Pb2HfTiO6 (P4/mmm) was studied in MACE-MPA-0 (machine-learned potential), where its lowest optical phonon at the zone centre (negative if imaginary) equals -241.0 cm⁻¹.
Pb2HfTaO6 (P4/mmm) (+0.5% biaxial strain in the (001) plane) was studied in GGA-PBEsol, where its strain normal to the (001) plane equals -0.284 %.
lutetium scandium oxide (LuScO3) (R3m) (+3% uniaxial strain along [0001]) was studied in PET-OMat-S (machine-learned potential), where its lowest optical phonon at the zone centre (negative if imaginary) equals 111.1 cm⁻¹.
Within GGA-PBE, CN3NbW3 (Cm) is found to have a density of states within about 0.2 eV of the Fermi level of 0.512 states/eV per atom.
Experimentally, GaNi (Pm-3m) has a volume of 12.09 Å³/atom (diffraction). B2 GaNi (Pm-3m) was studied in revPBE, where its volume equals 12.7 Å³ per atom.
BiLi4Nb2O12Ta (R3) (+3% uniaxial strain along [0001], other dimensions held) was studied in optB88-vdW, where its hole mass (harmonic mean over directions) equals 2.183 m_e.
Measurements on unstrained AlP (sphalerite, F-43m) find a zone-centre TO phonon of 439 cm⁻¹ (298 K). cubic AlP (+1% biaxial strain in the (001) plane) was studied in GGA-PBEsol (remark: without LO-TO splitting), where its highest zone-center phonon frequency equals 432 cm⁻¹.
Within rev-vdW-DF2, ordered Sn1.5Ge0.5C (P3m1) is found to have a volume of 20.0 Å³ per atom.